DFT results

We ran PBEsol on Bi2GeO5 (space group Cmc2_1, no. 36) and found that its total (electronic + ionic) dielectric constant is 31.5.
We ran PBEsol on ordered Hf0.5Zr0.5O2 (space group P-4m2, no. 115) (at 2.5 gigapascals) and found that its total (electronic + ionic) dielectric constant is 45.6. Experiment gives Hf0.5Zr0.5O2 (alloy, Pca21) a static permittivity of 33.66 (at 100 kHz, 12 nm ALD ferroelectric film between TiN electrodes, annealed at 500 °C, from butterfly-shaped voltage sweep, capacitance-voltage).
When Cu2CdSiS2Se2 (space group C2, no. 5) is calculated with PBEsol (remark: doubtful), the total (electronic + ionic) dielectric constant is 11.8.
We ran PBEsol on RbAgTe (space group P4/nmm) (remark: doubtful) and found that its total (electronic + ionic) dielectric constant is 12.0.
We ran PBEsol on SrTiO3 (space group R-3) and found that its total (electronic + ionic) dielectric constant is 17.3. Measurements on SrTiO3 (Pm-3m) find a static permittivity of 320 (ceramic, at 50 Hz, zero-bias value, Schering bridge).
When Rb2BiSbO4 (space group C2, no. 5) is calculated with r²SCAN, the total (electronic + ionic) dielectric constant is 10.6.
We ran PBEsol on Ca4LaB3O10 (space group Cm) (at 7.5 GPa) and found that its total (electronic + ionic) dielectric constant is 10.7. Experimentally, Ca4LaB3O10 (Cm) at ambient pressure has a static permittivity of 14.3 (along b, free permittivity ε22).
When Cs2MgH4 (space group I4/mmm) is calculated with PBEsol, the total (electronic + ionic) dielectric constant is 8.8.
We ran r²SCAN on β-CuCNS (space group P6_3mc, no. 186) (+1% (10-10) biaxial strain, out-of-plane dimension fixed) and found that its total (electronic + ionic) dielectric constant is 5.3.
When LiHfIrGe (space group F-43m, no. 216) is calculated with LDA, the total (electronic + ionic) dielectric constant is 26.3.
When CsIrTe2 (space group P-3m1, no. 164) is calculated with r²SCAN, the total (electronic + ionic) dielectric constant is 12.6.
When β-Al2TiO5 (-2.4% strain applied along the [010] axis) is calculated with r²SCAN, the total (electronic + ionic) dielectric constant is 13.7.
When reidite (ZrSiO4) (space group I41/a) (at 10 GPa) is calculated with r²SCAN, the total (electronic + ionic) dielectric constant is 14.1. Experimentally, ZrSiO4 (phase not stated) at ambient pressure has a static permittivity of 11.5 (298 K).
We ran r²SCAN on Rb2HOBr (space group P21/m) (+1% uniaxial strain along [001], other dimensions held) and found that its total (electronic + ionic) dielectric constant is 5.9.
We ran r²SCAN on ferroelectric orthorhombic ZrO2 (+0.5% equibiaxial strain in (010)) and found that its total (electronic + ionic) dielectric constant is 26.4. Experimentally, unstrained ZrO2 (phase not stated) has a static permittivity of 25 (approximate value).
We ran PBEsol on CsRhSe2 (space group P-3m1, no. 164) (remark: doubtful) and found that its total (electronic + ionic) dielectric constant is 15.1.
When Li2CdSiSeSTe2 (space group Cm, no. 8) is calculated with r²SCAN (remark: doubtful), the total (electronic + ionic) dielectric constant is 8.9.
When Cs3WO3F3 (space group R3, no. 146) is calculated with r²SCAN, the total (electronic + ionic) dielectric constant is 8.4.
When SiO2 (space group Ibam, no. 72) (-3.6% strain applied along the [100] axis) is calculated with PBEsol, the total (electronic + ionic) dielectric constant is 4.7. Experiment gives unstrained SiO2 (phase not stated) a static permittivity of 3.9.
When cubic BaZrO3 (space group Pm-3m, no. 221) is calculated with LDA, the total (electronic + ionic) dielectric constant is 69.7. In experiments on it, the static permittivity is 40 (ceramic, at 7 GHz).
We ran r²SCAN+D3(BJ) on SrO (space group P6_3/mmc, no. 194) (wurtzite starting geometry) and found that its total (electronic + ionic) dielectric constant is 9.2. In the lab, SrO (phase not stated) shows a static permittivity of 13.3 (ceramic, at 1 MHz).
We ran PBEsol on Ba2SrO3 (space group Cmcm, no. 63) (at 3 gigapascals) and found that its total (electronic + ionic) dielectric constant is 19.1.
When Li2Be2PSb (space group P4mm, no. 99) (lattice parameters set to Li2Be2PAs values) is calculated with PBEsol (remark: doubtful), the total (electronic + ionic) dielectric constant is 14.7.
We ran PBEsol on MgLaCuP2 (space group P3m1, no. 156) (remark: doubtful) and found that its total (electronic + ionic) dielectric constant is 21.9.
We ran PBEsol on Sc6YBiO12 (space group R-3, no. 148) and found that its total (electronic + ionic) dielectric constant is 21.0.
We ran r²SCAN on CdBeSSe (space group Pmn21) (+2.4% biaxial strain in the (001) plane, other dimensions held) and found that its total (electronic + ionic) dielectric constant is 9.5.
We ran PBEsol on BaSr3O3 (space group R3m) (remark: doubtful) and found that its total (electronic + ionic) dielectric constant is 18.5.
We ran r²SCAN on Sc2O3 (space group R-3, no. 148) and found that its total (electronic + ionic) dielectric constant is 17.6. In the lab, Sc2O3 (phase not stated) shows a static permittivity of 14 (single crystal, 298 K, 50 Hz to 50 kHz).
We ran PBEsol+U+D3(BJ)-ATM on LuScCu2O2Te2 (space group P4mm, no. 99) and found that its total (electronic + ionic) dielectric constant is 21.1.
We ran r²SCAN on Rb2HfCl6 (space group R-3) and found that its total (electronic + ionic) dielectric constant is 7.1.
When BaGeF6 (space group Fm-3m) (on the lattice of BaSnF6) is calculated with PBEsol, the total (electronic + ionic) dielectric constant is 7.2.
When ordered Ga0.25Al0.75N (space group R3m, no. 160) is calculated with r²SCAN+D3(BJ), the total (electronic + ionic) dielectric constant is 8.3.